| Formula | Symmetry | System | Method | Result | experiment |
|---|---|---|---|---|---|
| SrCr2As2 | I4/mmm | - | r2SCAN meta-GGA | largest site-resolved magnetic moment 3.13 μ_B; magnetization 0.00 T; magnitude of the spin polarization at the Fermi level 0.0 %; energy gain of the FM state over the most stable alternative spin configuration -246.1 meV per magnetic atom | ordered moment = 1.9 μB (polycrystal, for Cr, 12 K, neutron powder diffraction) |
| BaO₆Ru₂ | P3̄1m, #162 | transition: Néel | r²SCAN fit to orders, Monte Carlo | Néel point from a spin-model fit to magnetic orders 375 K | - |
| ClSi | P3̄m1, #164 | - | r²SCAN+rVV10 | ρ_calc 2.10 g/cm³; formation energy ΔEcp relative to the most competing phases 115 meV per atom; cohesion energy 3.89 eV/atom | - |
| F₆FeKPd | F4̄3m, #216 | - | r²SCAN+U | largest site-resolved magnetic moment 4.12 μ_B; magnetization 0.59 T | - |
| EuO₆Sr₂W | P2₁/c, #14 | - | r2SCAN meta-GGA | V/N 14.5 Å³ per atom | - |
| N₂NaRe | P6₃/mmc, #194 | no spin | r2SCAN meta-GGA | ρ_calc 9.44 g/cm³; cohesion energy 5.04 eV/atom | - |
| PdPtS₂ | Pmmm, #47 | no spin | r2SCAN meta-GGA | E_f -0.50 eV/atom | - |
| O₃SeSr | P2₁/m, #11 | - | r2SCAN meta-GGA | E_f -2.05 eV/atom | O3SeSr (phase not stated): formation enthalpy = -250.4 kcal/mol (298 K) |
| CrF₄Sr | I4/mcm, #140 | - | HSE06 hybrid DFT | computed Eg (direct) 4.92 eV; ρ_calc 4.01 g/cm³ | CrF4Sr (I-4c2): density = 4.11 g/cm³ (direct density measurement) |
| Al₂FeI₈ | C2/m, #12 | - | r²SCAN+U+rVV10 | ρ_calc 4.41 g/cm³; formation energy ΔEcp relative to the most competing phases -4 meV per atom | - |
| Rb2HfF6 | Fm-3m | - | r2SCAN meta-GGA | computed Eg (direct) 8.12 eV | - |
| Ra2PbSn2S5 | P-1 | - | r²SCAN+rVV10 | V/N 29.4 Å³ per atom | - |
| Be₃P₂ | P4̄m2, #115 | - | AFQMC on cohesion (with the RPA's size correction) | atomisation energy per atom calculated with AFQMC 3.86 eV/atom; proportion of the cohesion energy arising from correlation effects 37 % | - |
| Ra3BiO3Br3 | P21/m | - | r²SCAN+rVV10 | E_f -2.38 eV/atom | - |
| HLuO₂ | P2₁/m, #11 | - | r²SCAN+D4 | ρ_calc 8.42 g/cm³; formation energy ΔEcp relative to the most competing phases -24 meV per atom | - |
| FeNiO₅P | C2/c, #15 | - | r²SCAN+U | ρ_calc 4.29 g/cm³; formation energy ΔEcp relative to the most competing phases 12 meV per atom | - |
| O₃TiTl₂ | Pnma, #62 | - | r²SCAN+rVV10 | ρ_calc 7.50 g/cm³; formation energy ΔEcp relative to the most competing phases -33 meV per atom; cohesion energy 5.12 eV/atom | - |
| K₂COS₂·2H₂O | P1, #1 | - | HSE06 hybrid DFT | computed E_gap 3.84 eV | - |
| Rb2CoMnSe4 | C2 | - | r2SCAN meta-GGA | computed E_gap 0.20 eV | - |
| GeRa | Cmcm, #63 | - | r2SCAN meta-GGA | magnetization M 0.00 μB/atom | - |
| freboldite (CoSe) | - | - | r2SCAN meta-GGA | ρ_calc 7.31 g/cm³; cohesion energy 3.85 eV/atom; density of states at the Fermi level 0.508 per eV per atom | density = 7.65 g/cm³ (NiAs type), cohesive energy = 721 kJ/mol (heats of formation) |
| InPt₂S₂Sb | P2₁, #4 | - | HSE06 hybrid DFT | computed Eg (direct) 0.59 eV | - |
| ScSeI | P3m1 | - | r²SCAN+rVV10 | V/N 29.6 Å³ per atom | - |
| CuMnNaO₄ | P2₁/m, #11 | - | r²SCAN+U | V/N 11.4 Å³ per atom | - |
| Br₂Si | P1̄, #2 | - | r²SCAN+D4 | E_f -0.36 eV/atom | - |
| NTlYb₃ | Pm3̄m, #221 | - | r2SCAN meta-GGA | ρ_calc 11.12 g/cm³; formation energy ΔEcp relative to the most competing phases -32 meV per atom; cohesion energy 3.54 eV/atom; density of states at the Fermi level 3.10 per eV per atom | - |
| Cu₂LiO₄V | Pc, #7 | - | r2SCAN meta-GGA | high-frequency dielectric constant ε∞ (r2SCAN) 7.34 | - |
| CsLa₂NaO₄ | P2₁/m, #11 | - | r²SCAN+rVV10 | magnetization M 0.00 μB/atom | - |
| Nb₂S₉ | C2, #5 | - | HSEsol | V/N 27.8 Å³ per atom | - |
| Ta12Mo2Ni5 | F222 | - | r2SCAN meta-GGA | largest site-resolved magnetic moment 0.56 μ_B; magnetization 0.06 T; magnitude of the spin polarization at the Fermi level 5 %; energy gain of the FM state over the most stable alternative spin configuration 0.0 meV per magnetic atom | - |
| I₂Sr | Fm3̄m, #225 | - | r²SCAN+rVV10 | bulk modulus B 26 GPa | - |
| KCrSn2O6 | P2/m | - | r²SCAN+U | E_f -1.99 eV/atom | - |